Simulation summary

According to PBE, rhodochrosite (MnCO3) in R-3c has a computed smallest direct gap of 2.437 eV.
According to GW (G0W0 from PBE), 2H-SnS2 in P-3m1 has a computed smallest direct gap of 2.445 eV. In experiments on it, the smallest direct gap is 2.88 eV (CdI2 type (C6), direct transition, optical absorption).
According to HSE06, c-Si (at 3 GPa) has a computed smallest direct gap of 3.389 eV. Experiment gives Si (diamond, Fd-3m) at ambient pressure a smallest direct gap of 3.4 eV (approximate).
At the r²SCAN+rVV10+SOC level, rhombohedral NaYF2I2 in R3m shows a computed smallest direct gap of 0.611 eV.
At the PBE0@PBE level, monoclinic LaTa3O9 in C2/m (-1% uniaxial strain along [010]) shows a computed smallest direct gap of 5.041 eV.
At the rev-vdW-DF2 level, orthorhombic PbO in Cmce shows a computed smallest direct gap of 1.819 eV. In the lab, PbO (P4/nmm) shows a smallest direct gap of 2.84 eV (300 K, optical absorption).
According to HSE06, tetragonal LaYN2 in P4/mmm has a computed smallest direct gap of 0.544 eV.
According to PBE0, zinc-blende GaSb in F-43m has a computed smallest direct gap of 0.965 eV. When it is measured, the band gap is 0.72 eV (zinc blende, 300 K, optical absorption).
At the r2SCAN level, MgSn2SSe2 in P-3m1 shows a computed smallest direct gap of 0.204 eV.
According to HSE06@PBE, monoclinic GaBiAl2O6 in Pm has a computed smallest direct gap of 3.929 eV.
According to HSE06@PBE, a freestanding sheet of GaSe has a computed smallest direct gap of 3.093 eV.
According to GW (G0W0 from PBE), 2H-CuAlO2 has a computed smallest direct gap of 3.017 eV.